Calculated properties

LuScO₃ (C2/m), (001) surface, 5.9 Å thick layer | DFT-PBE | surface energy: 0.9 J/m²
CdZn₂MgO₄ (Pm) | SevenNet-l3i5 (machine-learned potential) | volume: 13 Å³ per atom
WNb₃Se₄S₄ (P1) | PBE+D3(BJ) | energy of mixing from WSeS and NbSeS in the C2/m structure: 9.303 meV/atom
alpha-cesium chloride | DFT-HSE06 | calculated widest gap near the Fermi level: 6.528 eV | calculated gap between filled and empty levels: 6.528 eV; vs lab value: band gap = 8.3 eV (CsCl type, mostly low-temperature values)
ordered Sn₀.₅Ge₀.₂₅Si₀.₂₅ (R3m), (112̄0) surface, H-terminated 8.4 Å slab | DFT (LDA) | calculated smallest direct gap: 0.917 eV
Cs₄PBr (R3̄m), neutral Br vacancy (VBr), supercell size: 24 atoms, reference: pure elements | PET-OMat-S (machine-learned potential) | formation energy: 3.9 eV
ordered In₀.₈Al₀.₂As (Cm), (010) surface, 8.6 Å thick layer | DFT-PBE | electron affinity: 4.0 eV
In₃P₂As (P3m1), (112̄0) surface, 6.2 Å thick layer | DFT-PBEsol | calculated smallest direct gap: 0.760 eV
NiAs-type chromium antimonide, (112̄0) surface, 4.0 Å thick layer | revPBE (remark: doubtful: it includes the strain energy of another functional's geometry) | surface energy: 0.6 J/m²
Y2HfSiO7 (Cm) | DFT-PBEsol (remark: doubtful) | hole mass (harmonic mean over directions): 1.671 m_e
CuNiCoRu (I4̄m2), (100) surface, 3.6 Å thick layer | DFT-r2SCAN (remark: doubtful: it includes the strain energy of another functional's geometry) | surface energy: 2.2 J/m²
PbSiGe₂ (R3m), (112̄0) surface, 4.2 Å thick layer | DFT-PBEsol | surface energy: 0.6 J/m²
NaSbTe₂ (R3̄m), neutral Te on the Na site (TeNa), supercell size: 28 atoms, reference: pure elements | PW91 (remark: doubtful: it includes the strain energy of another functional's geometry) | formation energy: 2.0 eV
gold monoselenide (C2/m) | DFT (LDA) | volume: 21 Å³ per atom; vs lab value: volume = 23.02 Å³/atom (diffraction)
NiAs-type chromium monotelluride, (112̄0) surface, 6.2 Å thick layer | DFT-PBE | work function: 4.3 eV
WSSe (P3̄m1), neutral S vacancy (VS), 24-atom simulation cell | DFT-PBEsol | calculated widest gap near the Fermi level: 0.428 eV | calculated gap between filled and empty levels: 0.428 eV; vs lab value: WSSe (P3m1): optical gap = 1.89 eV (film, 1 layer, 4 K, reflectance contrast and photoluminescence)